First-principles data

Crystal  Symmetry  System  experimental value  Theory  Result
CaB6N6H2  P3  -  -  r2SCAN+rVV10  mass per unit volume 1.93 g/cm^3; energy above the lowest-energy combination of other phases 109 meV per atom; atomisation energy per atom 6.06 eV atom⁻¹
α-SbBr₃  -  -  -  r2SCAN+D3  electron effective mass 0.80 m_e
Cs2KInCl6  C2/m  -  -  HSE06  theoretical direct band gap 5.10 eV
rock-salt MnTe  Fm3̄m, No. 225  -  volume 26.73 Å³/atom (diffraction)  r2SCAN+rVV10  mean atomic volume 24.3 Å³ per atom
BAsO3  Cc  -  -  DD-RSH-CAM with spin-orbit coupling  theoretical DD-RSH-CAM direct–fundamental gap difference E_g,dir − E_g 0.29 eV
pyrite-type CdO₂  -  -  -  r2SCAN, averaged at 300 K  direction-averaged hole mass 1.24 m_e
Ga₂ThC₂  P3̄m1, No. 164  -  -  vdW-DF3-opt2  enthalpy of formation 0.15 eV atom⁻¹
PtSr₂SiC₆  P6̄m2, No. 187  wavelength: 800, thickness: 10  -  PBEsol  minimum plasma energy over polarizations 0.92 eV; reflectivity at 800 nm 59 %; −ε_1/ε_2 at 800 nm 0.56; CIELAB L* 79; a* -4; CIE 1976 colour parameter b* 32